MgGa2P2 (P63/mmc, No. 194); PET-OMAD-S (machine-learned potential); incompressibility: 70 GPa
Rb2SrSnBr6 (P21/c, No. 14); PBE; average distance from the Sn site to its 6 nearest neighbors: 3.006 Å
ordered CuInS1.5Se0.5 (C2, No. 5), using the Cu2Ga2S3Se cell parameters; PBE; calculated VBM–CBM gap: 0.30 eV [experiment: CuInS1.5Se0.5 (alloy, I-42d): band gap 1.33 eV (film, 295 K, optical transmission)]
Cd4CuGaO6 (P2/m, No. 10); WC; average DOS within approximately ±0.4 eV of the Fermi level: 0.139 states/eV per atom
ordered WS0.5Te1.5 (P3m1, No. 156); GW (G0W0@PBE); calculated VBM–CBM gap: 0.81 eV
β-Ge3N4; PBE; calculated smallest direct gap: 1.863 eV
LuCo3P2 (P6/mmm); PBE; formation energy from the elements: -0.79 eV/atom
Ru2Ni2CuAl5 (P2/m, No. 10), uniaxial [001] strain of -1.2%; PBEsol; calculated VBM–CBM gap: 0.00 eV
ordered PbNb0.5Ta0.5O3 (P4/mmm, No. 123); PBEsol; crystal density: 9.873 g/cm³; average nearest-neighbor distance: 2.173 Å; unit-cell parameter a: 4.039 Å; c lattice constant: 8.086 Å; average distance from the Nb site to its 6 nearest neighbors: 2.027 Å
Li2CoCl4 (Cmmm); PBEsol; largest atomic spin magnetic moment: 2.462 μ_B [experiment: ordered moment 2.19 μB (low temperature orthorhombic, for Co, 3.5 K, neutron powder diffraction)]
MgSn3O4 (P4mm, No. 99); optB88-vdW; CBM effective mass: 0.50 m₀
TiTaWCo9 (P3m1, No. 156); PET-OMat-S (machine-learned potential); mean atomic volume: 11.7 A^3/atom
HfWO5 (Pmn21, No. 31), at a pressure of 10 GPa; PBE; mean atomic volume: 13.7 A^3/atom
CrBC (R-3m, No. 166); revTPSS; average DOS within approximately ±0.2 eV of the Fermi level: 0.656 states/eV per atom
ferroelectric orthorhombic ZrO2; RPBE; lowest optical-branch frequency at the BZ center (negative for an imaginary mode): 111.2 cm⁻¹; average ε∞: 5.415; long-wavelength index of refraction (isotropic average): 2.327 [experiment: ZrO2 (phase not stated): electronic permittivity 4.8 (from refractive index squared), refractive index 2.05 (at 525 nm, approximate, for 500-550 nm)]
B20 MnSi (P213); PBEsol; unit-cell parameter a: 4.471 Å; crystal density: 6.171 g/cm³; average nearest-neighbor distance: 2.259 Å; minimum first-shell distance around Si: 2.259 Å; maximum first-shell Si–neighbour separation r_max: 2.763 Å [experiment: a = 4.557 Å (cubic), density 5.9 g/cm³ (288 K)]
Hf2ZrTi2N5 (Imm2), +3% biaxial strain in the (001) plane, other dimensions held; PBEsol; average DOS within approximately ±0.2 eV of the Fermi level: 0.388 states/eV per atom; E_strain: 36.47 meV per atom; mean in-plane stress (negative in compression): 17.15 GPa
α-GaAsO4; MACE-MPA-0 (machine-learned potential); mean atomic volume: 15.1 A^3/atom [experiment: volume 13.61 Å³/atom (173 K, diffraction)]
FePtPd2Ni4 (P4mm, No. 99); r²SCAN; average DOS within approximately ±0.2 eV of the Fermi level: 0.938 states/eV per atom; spin polarization near the Fermi level: -67.72 %; largest atomic spin magnetic moment: 3.261 μ_B
ordered Zr0.5Ti0.5N (P2/m, No. 10); RPBE; average DOS within approximately ±0.4 eV of the Fermi level: 0.397 states/eV per atom
ordered W0.5Mo0.5S1.5Se0.5 (P3m1, No. 156), uniaxial [1-100] strain of +3%; PBE+D3(BJ); average Poisson strain: -0.509 %
ordered AlSe0.5S0.5 (P-6m2, No. 187), +1.6% isotropic strain within the (0001) plane; PET-OMat-S+D3(BJ) (machine-learned potential); E_strain: 4.387 meV per atom; mean in-plane stress (negative in compression): 1.865 GPa
B2 CoFe (Pm-3m, No. 221), uniaxial [110] strain of -2%; WC; magnetic moment: 2.25 μB/atom [experiment: unstrained CoFe (CuZn type, Pm-3m): saturation moment per atom 2.35 μB (0 K, ordered state)]
PtSSe (P-1, No. 2), P-1 configuration, 54% heteroatomic pairs; PBE+D3(BJ); average DOS within approximately ±0.4 eV of the Fermi level: 0.191 states/eV per atom; configurational energy (C2/m ordering taken as zero): -0.316 meV per atom